r2SCAN+rVV10 predicts that Cd4Te2SeS (space group No. 121) has a gap slope with pressure of 40.2 meV/GPa, a theoretical gap slope with log volume of -1.99 eV, a theoretical least direct gap slope with log volume of -1.99 eV and a hydrostatic bulk modulus of 49.6 GPa.

r2SCAN+rVV10 gives C12H28Cd3N30O2 (space group No. 5) a gap slope with pressure of 11.5 meV/GPa, a theoretical gap slope with log volume of -0.35 eV, a theoretical least direct gap slope with log volume of -0.67 eV and a hydrostatic bulk modulus of 30.6 GPa.

r2SCAN+rVV10 predicts that NH4Li(NH3)4PNH2S3·NH3 (space group No. 2) has a gap slope with pressure of 122 meV/GPa, a theoretical gap slope with log volume of -1.77 eV, a theoretical least direct gap slope with log volume of -1.75 eV and a hydrostatic bulk modulus of 14.5 GPa.

r2SCAN+rVV10 gives C9H10HoN3O9 (space group No. 2) (remark: 4f levels left out) a gap slope with pressure of -67.0 meV/GPa, a theoretical gap slope with log volume of 1.54 eV, a theoretical least direct gap slope with log volume of 1.17 eV and a hydrostatic bulk modulus of 23.0 GPa.

r2SCAN+rVV10 predicts that ZnIn2SnSb4 (space group No. 121) has a gap slope with pressure of 104 meV/GPa, a theoretical gap slope with log volume of -4.93 eV, a theoretical least direct gap slope with log volume of -4.93 eV and a hydrostatic bulk modulus of 47.3 GPa.

r2SCAN+U gives BaCaVF6 (space group No. 163) a gap slope with pressure of 22.7 meV/GPa, a theoretical gap slope with log volume of -1.29 eV, a theoretical least direct gap slope with log volume of -1.26 eV, a log moment slope with log volume of 0.01 and a hydrostatic bulk modulus of 56.6 GPa.

r2SCAN meta-GGA gives two-layer pseudowollastonite (calcium metasilicate) (space group No. 15) a gap slope with pressure of 35.7 meV/GPa, a theoretical gap slope with log volume of -3.12 eV, a theoretical least direct gap slope with log volume of -2.79 eV and a hydrostatic bulk modulus of 87.5 GPa. In experiments on it, the bulk modulus is 76 GPa (single crystal, single-crystal XRD in diamond anvil cell to 13.6 GPa).

r2SCAN+rVV10 gives NaB(OH)4 (space group P21/c) a gap slope with pressure of 118 meV/GPa, a theoretical gap slope with log volume of -3.79 eV, a theoretical least direct gap slope with log volume of -3.79 eV and a hydrostatic bulk modulus of 32.1 GPa.

r2SCAN+U predicts that CoAuF5 (space group No. 15) has a gap slope with pressure of -3.4 meV/GPa, a theoretical gap slope with log volume of 0.11 eV, a theoretical least direct gap slope with log volume of -0.13 eV, a log moment slope with log volume of -0.02 and a hydrostatic bulk modulus of 32.5 GPa.

r2SCAN meta-GGA gives EuMnSbF (space group No. 129) a gap slope with pressure of -19.1 meV/GPa, a theoretical gap slope with log volume of 0.95 eV, a theoretical least direct gap slope with log volume of 0.90 eV, a log moment slope with log volume of 0.16 and a hydrostatic bulk modulus of 49.9 GPa.

r2SCAN meta-GGA gives GaBF4 (space group No. 121) a gap slope with pressure of -145 meV/GPa, a theoretical gap slope with log volume of 2.92 eV, a theoretical least direct gap slope with log volume of 2.23 eV and a hydrostatic bulk modulus of 20.2 GPa.

r2SCAN+U predicts that K2V3O8 (space group No. 100) has a gap slope with pressure of -31.0 meV/GPa, a theoretical gap slope with log volume of 0.93 eV, a theoretical least direct gap slope with log volume of 0.96 eV, a log moment slope with log volume of 0.08 and a hydrostatic bulk modulus of 30.1 GPa.